According to r2SCAN+rVV10, MoNi₃Si₅ [P3m1] has an E_f of -0.28 eV per atom.
According to HSE06 hybrid DFT, Cu3TeS3F [R3m] has a mean atomic volume of 19.0 Å³ per atom.
According to HISS, CPb₂Si [R3m] has a N(E) within ~0.2 eV of E_F of 0.211 states/eV per atom.
At the GGA-PBEsol level, rock-salt InTe (+2.4% uniaxial strain along [111], other dimensions held) shows a N(E) within ~0.2 eV of E_F of 0.470 states/eV per atom, an avg. Fermi velocity v_F of 9.914 10⁵ m/s, an energy relative to the unstrained structure of 2.960 meV/atom and a uniaxial stress σ (positive in tension) of 1.614 GPa.
According to r2SCAN+rVV10, HSScSe [Cmc2₁] has a hole eff. mass (directional harmonic avg.) of 0.511 m0.
According to DFT-LDA, RhGe2 [Fm-3m] has an E_f of -0.35 eV per atom.
According to GGA-PBEsol, ordered CdS₀.₈Se₀.₂ [I4/m] (+2% uniaxial strain along [001]) has an energy relative to the unstrained structure of 2.447 meV/atom and a uniaxial stress σ (positive in tension) of 2.048 GPa.
At the rVV10 level, Co₂GaIr₂Ti₂Zn [P-4m2] shows a N(E) within ~0.2 eV of E_F of 0.397 states/eV per atom, a spin polarisation in the vicinity of the Fermi level of 82.83 % and a maximum site-projected spin moment of 0.670 Bohr magnetons.
According to GFN1-xTB (tight binding), GaAl4P5 [I-4m2] has a mean atomic volume of 21.6 Å³ per atom.
At the r2SCAN meta-GGA level, hexagonal diamond Sn [P63/mmc] shows a second-order elastic constant C33 of 94.07 GPa, a second-order elastic constant C44 of 20.67 GPa, a Poisson's ratio from the Hill-averaged bulk and shear moduli of 0.254, an empirical Vickers hardness estimate of 3.840 GPa, a polycrystalline longitudinal sound velocity of 3.720 km s⁻¹ and a transverse sound velocity v_t of the polycrystalline aggregate of 2.135 km s⁻¹. As measured, Sn (I41/amd) has a Poisson's ratio of 0.36, a Vickers hardness of 5 kgf/mm² (typical value) and a transverse speed of sound of 1.67 km/s (293 K, isotropic solid). As measured, Sn (phase not stated) has a longitudinal speed of sound of 3.32 km/s (plate (bulk) velocity).
According to r2SCAN meta-GGA, Cs₂F₆Mn [P-3m1] (-1% biaxial strain in the (0001) plane) has an electron effective mass m* of 4.98 m0.
According to rev-vdW-DF2, ordered GaSe₀.₅S₀.₅ [R3m] has an electron effective mass m* of 0.15 m0.